Calculated properties

| Formula | Symmetry | Case | lab value | Functional | Result |
|---|---|---|---|---|---|
| La2YGa3O9 | P3c1, No. 158 | - | - | a learned potential, harmonic, on a structure that the potential relaxed and DFT didn't | lowest optical phonon at Γ (negative if imaginary) by a learned potential -35 cm⁻¹; highest phonon at Γ without the LO shift by a learned potential 750 cm⁻¹; lowest phonon among the waves that double the cell (negative if imaginary) by a learned potential 16 cm⁻¹; most imaginary phonon (negative, or 0 if there is none) by a learned potential -35 cm⁻¹; top of the phonon spectrum by a learned potential 750 cm⁻¹ |
| Zr2Al | P63/m | - | - | a learned potential, harmonic, on a structure that the potential relaxed and DFT didn't | lowest optical phonon at Γ (negative if imaginary) by a learned potential 20 cm⁻¹; highest phonon at Γ without the LO shift by a learned potential 305 cm⁻¹; lowest phonon among the waves that double the cell (negative if imaginary) by a learned potential 57 cm⁻¹; most imaginary phonon (negative, or 0 if there is none) by a learned potential 0 cm⁻¹; top of the phonon spectrum by a learned potential 305 cm⁻¹; mean phonon frequency by a learned potential 183 cm⁻¹ |
| La4RhH12 | Im-3m | - | - | a learned potential, harmonic, on a structure that the potential relaxed and DFT didn't | lowest optical phonon at Γ (negative if imaginary) by a learned potential 52 cm⁻¹; highest phonon at Γ without the LO shift by a learned potential 1445 cm⁻¹; lowest phonon among the waves that double the cell (negative if imaginary) by a learned potential 53 cm⁻¹; most imaginary phonon (negative, or 0 if there is none) by a learned potential 0 cm⁻¹; top of the phonon spectrum by a learned potential 1445 cm⁻¹; mean phonon frequency by a learned potential 644 cm⁻¹ |
| HfW2O8 | P-3m1, No. 164 | - | - | a learned potential, harmonic, on a structure that the potential relaxed and DFT didn't | lowest optical phonon at Γ (negative if imaginary) by a learned potential 34 cm⁻¹; highest phonon at Γ without the LO shift by a learned potential 1061 cm⁻¹; lowest phonon among the waves that double the cell (negative if imaginary) by a learned potential -17 cm⁻¹; most imaginary phonon (negative, or 0 if there is none) by a learned potential -17 cm⁻¹; top of the phonon spectrum by a learned potential 1063 cm⁻¹ |
| Ag | P63/mmc, No. 194 | - | - | a learned potential, harmonic, on a structure that the potential relaxed and DFT didn't | lowest optical phonon at Γ (negative if imaginary) by a learned potential 72 cm⁻¹; highest phonon at Γ without the LO shift by a learned potential 177 cm⁻¹; lowest phonon among the waves that double the cell (negative if imaginary) by a learned potential 52 cm⁻¹; most imaginary phonon (negative, or 0 if there is none) by a learned potential 0 cm⁻¹; top of the phonon spectrum by a learned potential 177 cm⁻¹; mean phonon frequency by a learned potential 115 cm⁻¹ |
| ScAsSe | P4/nmm, No. 129 | - | - | a learned potential, harmonic, on a structure that the potential relaxed and DFT didn't | lowest optical phonon at Γ (negative if imaginary) by a learned potential -144 cm⁻¹; highest phonon at Γ without the LO shift by a learned potential 243 cm⁻¹; lowest phonon among the waves that double the cell (negative if imaginary) by a learned potential -144 cm⁻¹; most imaginary phonon (negative, or 0 if there is none) by a learned potential -144 cm⁻¹; top of the phonon spectrum by a learned potential 269 cm⁻¹ |
| La2NiTiO6 | P-1 | - | - | a learned potential, harmonic, on a structure that the potential relaxed and DFT didn't | lowest optical phonon at Γ (negative if imaginary) by a learned potential 73 cm⁻¹; highest phonon at Γ without the LO shift by a learned potential 755 cm⁻¹; lowest phonon among the waves that double the cell (negative if imaginary) by a learned potential 48 cm⁻¹; most imaginary phonon (negative, or 0 if there is none) by a learned potential 0 cm⁻¹; top of the phonon spectrum by a learned potential 765 cm⁻¹; mean phonon frequency by a learned potential 326 cm⁻¹ |
| Ca12Se3F20 | C2, No. 5 | - | - | a learned potential, harmonic, on a structure that the potential relaxed and DFT didn't | lowest optical phonon at Γ (negative if imaginary) by a learned potential 41 cm⁻¹; highest phonon at Γ without the LO shift by a learned potential 455 cm⁻¹; lowest phonon among the waves that double the cell (negative if imaginary) by a learned potential 7 cm⁻¹; most imaginary phonon (negative, or 0 if there is none) by a learned potential 0 cm⁻¹; top of the phonon spectrum by a learned potential 457 cm⁻¹; mean phonon frequency by a learned potential 242 cm⁻¹ |
| Nb5TcNi2B6 | Amm2, No. 38 | element: Tc | - | a learned potential, harmonic, on a structure that the potential relaxed and DFT didn't | lowest optical phonon at Γ (negative if imaginary) by a learned potential 134 cm⁻¹; highest phonon at Γ without the LO shift by a learned potential 669 cm⁻¹; lowest phonon among the waves that double the cell (negative if imaginary) by a learned potential 72 cm⁻¹; most imaginary phonon (negative, or 0 if there is none) by a learned potential 0 cm⁻¹; top of the phonon spectrum by a learned potential 673 cm⁻¹; mean phonon frequency by a learned potential 360 cm⁻¹ |
| WO3 | Pnma | - | - | a learned potential, harmonic, on a structure that the potential relaxed and DFT didn't | lowest optical phonon at Γ (negative if imaginary) by a learned potential -26 cm⁻¹; highest phonon at Γ without the LO shift by a learned potential 1085 cm⁻¹; lowest phonon among the waves that double the cell (negative if imaginary) by a learned potential -26 cm⁻¹; most imaginary phonon (negative, or 0 if there is none) by a learned potential -26 cm⁻¹; top of the phonon spectrum by a learned potential 1085 cm⁻¹ |
| BaMgZnS3 | Pmn21, No. 31 | - | - | a learned potential, harmonic, on a structure that the potential relaxed and DFT didn't | lowest optical phonon at Γ (negative if imaginary) by a learned potential 49 cm⁻¹; highest phonon at Γ without the LO shift by a learned potential 390 cm⁻¹; lowest phonon among the waves that double the cell (negative if imaginary) by a learned potential 26 cm⁻¹; most imaginary phonon (negative, or 0 if there is none) by a learned potential 0 cm⁻¹; top of the phonon spectrum by a learned potential 433 cm⁻¹; mean phonon frequency by a learned potential 194 cm⁻¹ |
| NF3 | Pa-3, No. 205 | - | - | a learned potential, harmonic, on a structure that the potential relaxed and DFT didn't | lowest optical phonon at Γ (negative if imaginary) by a learned potential -15 cm⁻¹; highest phonon at Γ without the LO shift by a learned potential 1053 cm⁻¹; lowest phonon among the waves that double the cell (negative if imaginary) by a learned potential -6 cm⁻¹; top of the phonon spectrum by a learned potential 1053 cm⁻¹ |
| Nb2GeSi2As | P4mm | - | - | a learned potential, harmonic, on a structure that the potential relaxed and DFT didn't | lowest optical phonon at Γ (negative if imaginary) by a learned potential 118 cm⁻¹; highest phonon at Γ without the LO shift by a learned potential 425 cm⁻¹; lowest phonon among the waves that double the cell (negative if imaginary) by a learned potential 70 cm⁻¹; most imaginary phonon (negative, or 0 if there is none) by a learned potential 0 cm⁻¹; top of the phonon spectrum by a learned potential 477 cm⁻¹; mean phonon frequency by a learned potential 242 cm⁻¹ |
| TiSnO4 | I41md, No. 109 | element: Ti | - | a learned potential, harmonic, on a structure that the potential relaxed and DFT didn't | lowest optical phonon at Γ (negative if imaginary) by a learned potential 86 cm⁻¹; highest phonon at Γ without the LO shift by a learned potential 807 cm⁻¹; lowest phonon among the waves that double the cell (negative if imaginary) by a learned potential 42 cm⁻¹; most imaginary phonon (negative, or 0 if there is none) by a learned potential 0 cm⁻¹; top of the phonon spectrum by a learned potential 837 cm⁻¹; mean phonon frequency by a learned potential 391 cm⁻¹ |
| CoGe | P-62m | - | - | a learned potential, harmonic, on a structure that the potential relaxed and DFT didn't | lowest optical phonon at Γ (negative if imaginary) by a learned potential 145 cm⁻¹; highest phonon at Γ without the LO shift by a learned potential 369 cm⁻¹; lowest phonon among the waves that double the cell (negative if imaginary) by a learned potential 53 cm⁻¹; most imaginary phonon (negative, or 0 if there is none) by a learned potential 0 cm⁻¹; top of the phonon spectrum by a learned potential 395 cm⁻¹; mean phonon frequency by a learned potential 203 cm⁻¹ |
| TaP | P-6m2, No. 187 | - | TaP (non-centrosymmetric body-centred tetragonal (NbAs type), I41md): highest zone-centre phonon = 410.9 cm⁻¹ (single crystal, 300 K, polarized micro-Raman) | a learned potential, harmonic, on a structure that the potential relaxed and DFT didn't | lowest optical phonon at Γ (negative if imaginary) by a learned potential 341 cm⁻¹; highest phonon at Γ without the LO shift by a learned potential 371 cm⁻¹; lowest phonon among the waves that double the cell (negative if imaginary) by a learned potential 107 cm⁻¹; most imaginary phonon (negative, or 0 if there is none) by a learned potential 0 cm⁻¹; top of the phonon spectrum by a learned potential 418 cm⁻¹; mean phonon frequency by a learned potential 259 cm⁻¹ |
| Sc5As4Se | I4/m, No. 87 | - | - | a learned potential, harmonic, on a structure that the potential relaxed and DFT didn't | lowest optical phonon at Γ (negative if imaginary) by a learned potential 108 cm⁻¹; highest phonon at Γ without the LO shift by a learned potential 260 cm⁻¹; lowest phonon among the waves that double the cell (negative if imaginary) by a learned potential 74 cm⁻¹; most imaginary phonon (negative, or 0 if there is none) by a learned potential 0 cm⁻¹; top of the phonon spectrum by a learned potential 283 cm⁻¹; mean phonon frequency by a learned potential 188 cm⁻¹ |
| La2Zr2O7 | Fd-3m, No. 227 | - | - | a learned potential, harmonic, on a structure that the potential relaxed and DFT didn't | lowest optical phonon at Γ (negative if imaginary) by a learned potential 62 cm⁻¹; highest phonon at Γ without the LO shift by a learned potential 752 cm⁻¹; lowest phonon among the waves that double the cell (negative if imaginary) by a learned potential 64 cm⁻¹; most imaginary phonon (negative, or 0 if there is none) by a learned potential 0 cm⁻¹; top of the phonon spectrum by a learned potential 763 cm⁻¹; mean phonon frequency by a learned potential 323 cm⁻¹ |
| Ca2CdAs2 | Cmc21, No. 36 | element: Cd | - | a learned potential, harmonic, on a structure that the potential relaxed and DFT didn't | lowest optical phonon at Γ (negative if imaginary) by a learned potential 71 cm⁻¹; highest phonon at Γ without the LO shift by a learned potential 252 cm⁻¹; lowest phonon among the waves that double the cell (negative if imaginary) by a learned potential 35 cm⁻¹; most imaginary phonon (negative, or 0 if there is none) by a learned potential 0 cm⁻¹; top of the phonon spectrum by a learned potential 260 cm⁻¹; mean phonon frequency by a learned potential 146 cm⁻¹ |
| KLiC2 | P4/nmm, No. 129 | - | - | a learned potential, harmonic, on a structure that the potential relaxed and DFT didn't | lowest optical phonon at Γ (negative if imaginary) by a learned potential -48 cm⁻¹; highest phonon at Γ without the LO shift by a learned potential 1873 cm⁻¹; lowest phonon among the waves that double the cell (negative if imaginary) by a learned potential -99 cm⁻¹; most imaginary phonon (negative, or 0 if there is none) by a learned potential -99 cm⁻¹; top of the phonon spectrum by a learned potential 1874 cm⁻¹ |
| SrNi3Sb3 | R-3c, No. 167 | element: Sr | - | a learned potential, harmonic, on a structure that the potential relaxed and DFT didn't | lowest optical phonon at Γ (negative if imaginary) by a learned potential 51 cm⁻¹; highest phonon at Γ without the LO shift by a learned potential 258 cm⁻¹; lowest phonon among the waves that double the cell (negative if imaginary) by a learned potential 26 cm⁻¹; most imaginary phonon (negative, or 0 if there is none) by a learned potential 0 cm⁻¹; top of the phonon spectrum by a learned potential 261 cm⁻¹; mean phonon frequency by a learned potential 136 cm⁻¹ |
| K3LiIn4Se8 | C2 | - | - | a learned potential, harmonic, on a structure that the potential relaxed and DFT didn't | lowest optical phonon at Γ (negative if imaginary) by a learned potential -73 cm⁻¹; highest phonon at Γ without the LO shift by a learned potential 279 cm⁻¹; lowest phonon among the waves that double the cell (negative if imaginary) by a learned potential -64 cm⁻¹; most imaginary phonon (negative, or 0 if there is none) by a learned potential -73 cm⁻¹; top of the phonon spectrum by a learned potential 297 cm⁻¹ |
| CuCl2 | Pbam, No. 55 | - | - | a learned potential, harmonic, on a structure that the potential relaxed and DFT didn't | lowest optical phonon at Γ (negative if imaginary) by a learned potential 5 cm⁻¹; highest phonon at Γ without the LO shift by a learned potential 347 cm⁻¹; lowest phonon among the waves that double the cell (negative if imaginary) by a learned potential 3 cm⁻¹; top of the phonon spectrum by a learned potential 348 cm⁻¹ |
| HfN2 | Pa-3, No. 205 | - | - | a learned potential, harmonic, on a structure that the potential relaxed and DFT didn't | lowest optical phonon at Γ (negative if imaginary) by a learned potential -62 cm⁻¹; highest phonon at Γ without the LO shift by a learned potential 807 cm⁻¹; lowest phonon among the waves that double the cell (negative if imaginary) by a learned potential -72 cm⁻¹; most imaginary phonon (negative, or 0 if there is none) by a learned potential -72 cm⁻¹; top of the phonon spectrum by a learned potential 807 cm⁻¹ |
| Na9Li3Fe6P8O32 | R3 | - | - | a learned potential, harmonic, on a structure that the potential relaxed and DFT didn't | lowest optical phonon at Γ (negative if imaginary) by a learned potential 52 cm⁻¹; highest phonon at Γ without the LO shift by a learned potential 1148 cm⁻¹; top of the phonon spectrum by a learned potential 1149 cm⁻¹ |
| Ga2TiO5 | C2/c | - | - | a learned potential, harmonic, on a structure that the potential relaxed and DFT didn't | lowest optical phonon at Γ (negative if imaginary) by a learned potential 90 cm⁻¹; highest phonon at Γ without the LO shift by a learned potential 793 cm⁻¹; lowest phonon among the waves that double the cell (negative if imaginary) by a learned potential 62 cm⁻¹; most imaginary phonon (negative, or 0 if there is none) by a learned potential 0 cm⁻¹; top of the phonon spectrum by a learned potential 884 cm⁻¹; mean phonon frequency by a learned potential 392 cm⁻¹ |
| CoSnTa2O8 | Cmmm | - | - | a learned potential, harmonic, on a structure that the potential relaxed and DFT didn't | lowest optical phonon at Γ (negative if imaginary) by a learned potential 34 cm⁻¹; highest phonon at Γ without the LO shift by a learned potential 846 cm⁻¹; lowest phonon among the waves that double the cell (negative if imaginary) by a learned potential 38 cm⁻¹; most imaginary phonon (negative, or 0 if there is none) by a learned potential 0 cm⁻¹; top of the phonon spectrum by a learned potential 863 cm⁻¹; mean phonon frequency by a learned potential 376 cm⁻¹ |
| CaSO4 | P6222, No. 180 | - | CaSO4 (Cmcm): highest zone-centre phonon = 1160 cm⁻¹ (Raman) | a learned potential, harmonic, on a structure that the potential relaxed and DFT didn't | lowest optical phonon at Γ (negative if imaginary) by a learned potential 41 cm⁻¹; highest phonon at Γ without the LO shift by a learned potential 1200 cm⁻¹; lowest phonon among the waves that double the cell (negative if imaginary) by a learned potential 26 cm⁻¹; most imaginary phonon (negative, or 0 if there is none) by a learned potential 0 cm⁻¹; top of the phonon spectrum by a learned potential 1265 cm⁻¹; mean phonon frequency by a learned potential 501 cm⁻¹ |
| AlB2-type VB2 | - | element: V | - | a learned potential, harmonic, on a structure that the potential relaxed and DFT didn't | lowest optical phonon at Γ (negative if imaginary) by a learned potential 492 cm⁻¹; highest phonon at Γ without the LO shift by a learned potential 940 cm⁻¹; lowest phonon among the waves that double the cell (negative if imaginary) by a learned potential 240 cm⁻¹; most imaginary phonon (negative, or 0 if there is none) by a learned potential 0 cm⁻¹; top of the phonon spectrum by a learned potential 973 cm⁻¹; mean phonon frequency by a learned potential 544 cm⁻¹ |
| BiAsO3 | Cc, No. 9 | - | - | a learned potential, harmonic, on a structure that the potential relaxed and DFT didn't | lowest optical phonon at Γ (negative if imaginary) by a learned potential 49 cm⁻¹; highest phonon at Γ without the LO shift by a learned potential 746 cm⁻¹; lowest phonon among the waves that double the cell (negative if imaginary) by a learned potential -14 cm⁻¹; most imaginary phonon (negative, or 0 if there is none) by a learned potential -14 cm⁻¹; top of the phonon spectrum by a learned potential 776 cm⁻¹ |
| Zr5Al3N | P63/mcm, No. 193 | - | - | a learned potential, harmonic, on a structure that the potential relaxed and DFT didn't | lowest optical phonon at Γ (negative if imaginary) by a learned potential -4 cm⁻¹; highest phonon at Γ without the LO shift by a learned potential 578 cm⁻¹; lowest phonon among the waves that double the cell (negative if imaginary) by a learned potential 30 cm⁻¹; top of the phonon spectrum by a learned potential 580 cm⁻¹ |
| Zr2Te | Pnma, No. 62 | element: Te | - | a learned potential, harmonic, on a structure that the potential relaxed and DFT didn't | lowest optical phonon at Γ (negative if imaginary) by a learned potential 42 cm⁻¹; highest phonon at Γ without the LO shift by a learned potential 236 cm⁻¹; lowest phonon among the waves that double the cell (negative if imaginary) by a learned potential 22 cm⁻¹; most imaginary phonon (negative, or 0 if there is none) by a learned potential 0 cm⁻¹; top of the phonon spectrum by a learned potential 242 cm⁻¹; mean phonon frequency by a learned potential 151 cm⁻¹ |